Calculations on SiGe7 (P-4m2) (at 8 GPa) with Tersoff (force field) yield a cell volume per atom of 20.5 A^3/atom.
With MACE-MPA-0 (machine-learned potential), we obtain for RuCuZn2 (P4/mmm) a lowest ω_opt(Γ) (< 0 if imaginary) of 117.0 cm⁻¹.
Calculations on MnPdNi10 (C2/m) with r²SCAN yield an E_f of -0.05 eV per atom.
With mBEEF, we obtain for Y2Pt2In (Immm) an E_f of -1.18 eV per atom.
With r²SCAN, we obtain for Zn4S2SeTe (I-42m) a calculated electronic band gap of 1.81 eV.
With GGA-PBEsol, we obtain for ScAgAl (Amm2) a density of states within about 0.4 eV of the Fermi energy of 0.694 states/eV per atom and a maximum zone-centre vibrational frequency of the computational cell of 306.1 cm⁻¹.
With r²SCAN, we obtain for InGa3N4 (R3m) (+0.75% shear strain between [1-100] and [11-20]) a strain energy of 0.226 meV atom⁻¹ and a σ_shear of 0.777 GPa.
Calculations on CoNiAg4 (P4/mmm) (on the lattice of CoNiCu4) with GGA-PBEsol (remark: without LO-TO splitting) yield a maximum zone-center phonon frequency (no LO-TO splitting) of 389 cm⁻¹.
Calculations on Fe2As2O7 (C2/m) (on the lattice of Fe2P2O7) with PBEsol+U yield a magnetization M of 0.73 Bohr magnetons per atom.
Calculations on Sn2Pb2SSe2Te (Pmm2) with ωB97X (remark: doubtful: it includes the strain energy of another functional's geometry) yield a ΔH_mix relative to Pb4SSe2Te (Pmm2) and Sn4SSe2Te (Pmm2) of -16.71 meV atom⁻¹.
Calculations on CoAg3C6As6 (P-31m) with r²SCAN yield a calculated minimum direct energy gap of 1.427 eV.
Calculations on Al4P2AsSb (Pmm2) (at 1.5 GPa) with mTASK yield a calculated electronic band gap of 1.35 eV.
Calculations on TiSnTaS6 (P3m1) with optPBE-vdW yield a density of states within about 0.2 eV of the Fermi energy of 0.331 states/eV per atom.
With PBEsol+SOC, we obtain for Sc2TiSe4 (Cmmm) a density of states within about 0.2 eV of the Fermi energy of 0.613 states/eV per atom, a max. atomic spin moment m_s of 0.558 μB and a highest atom-resolved orbital moment m_L in absolute value of 0.013 μB.
Calculations on In3Sc2Os (P4/mmm) with SevenNet-0 (machine-learned potential) yield a cell volume per atom of 22.0 A^3/atom.
With PET-OMat-S (machine-learned potential), we obtain for VPtGe (P21/m) (+4.5% biaxial strain in the (100) plane) a cell volume per atom of 15.3 A^3/atom.
Measurements on LaTaO4 (Cmc21) find a = 3.931, b = 14.793, c = 5.618 Å (diffraction, on the paper's own axes). With HSE, we obtain for LaTaO4 (Cmc21) (-3% biaxial strain in the (100) plane) a lattice parameter a of 4.000 Å, a unit-cell parameter b of 14.35 Å, a unit-cell edge length c of 5.467 Å, a mass per unit volume of 8.122 g/cm³, a nearest-neighbor distance averaged over all atoms of 2.001 Å and a shortest La–neighbor distance in the first coordination shell of 2.341 Å.
With HSE, we obtain for TiCd2Sn (P4/mmm) a cell volume per atom of 20.0 A^3/atom.
With r²SCAN, we obtain for NbZrCN (R3m) a calculated electronic band gap of 0.00 eV.
With GGA-PBEsol, we obtain for AgInSnTe2Se2 (P1) a cell volume per atom of 30.2 A^3/atom.
Measurements on unstrained HgO (Imm2) find a volume of 16.13 Å³/atom (diffraction). With BLYP+D3(BJ), we obtain for HgO (P3221) (+4.5% biaxial strain in the (11-20) plane) a cell volume per atom of 18.1 A^3/atom.
Calculations on Au3Ag2Sn (R32) with HSE yield a calculated electronic band gap of 0.00 eV.
Calculations on Mg2Cd5STe6 (R3m) (+2.4% biaxial strain in the (0001) plane, other dimensions held) with r²SCAN yield a lowest ω_opt(Γ) (< 0 if imaginary) of 18.15 cm⁻¹.
Calculations on Be2ZnCdSe4 (I-4) with HSE yield an E_f of -0.85 eV per atom.
Calculations on rock-salt GaP (Fm-3m) with r²SCAN yield a density of states within about 0.2 eV of the Fermi energy of 0.514 states/eV per atom, a mean Fermi speed of 8.128 10⁵ m/s and an E − E_ZB of 504.2 meV atom⁻¹.
With r²SCAN, we obtain for CaIn4BiSb (Cm) (remark: doubtful: it relaxed to a cell whose proportions differ from the given one's by over 8%) a bulk modulus B of 36 GPa.
With SevenNet-0 (machine-learned potential), we obtain for Hg3ZnSTe3 (R3m) (+1.2% biaxial strain in the (11-20) plane) a strain energy of 0.220 meV atom⁻¹ and an avg. in-plane stress (+ = tension) of 0.571 GPa.
With vdW-DF, we obtain for Hf2TaReS4Se4 (C2/m) a density of states within about 0.4 eV of the Fermi energy of 0.498 states/eV per atom.
Calculations on wurtzite-derived Mg2SbN3 (Cmc21) with evGW@r2SCAN yield a calculated minimum direct energy gap of 3.174 eV.
With GGA-PBEsol, we obtain for chalcopyrite LiInTe2 (+1.6% biaxial strain in the (110) plane) a lowest ω_opt(Γ) (< 0 if imaginary) of 39.70 cm⁻¹, a mean electronic dielectric constant ε_∞ of 7.353 and a long-wavelength refractive index n_∞ averaged over polarisation directions of 2.712.
Calculations on Cs2SeI4 (I4/mmm) (-3% biaxial strain in the (001) plane) with r2SCAN+D4 yield a cell volume per atom of 49.5 A^3/atom.
Calculations on ZrTi2S5Se (Cm) with HSE yield a calculated minimum direct energy gap of 0.842 eV and a directionally averaged hole effective mass (harmonic mean) of 0.259 m₀.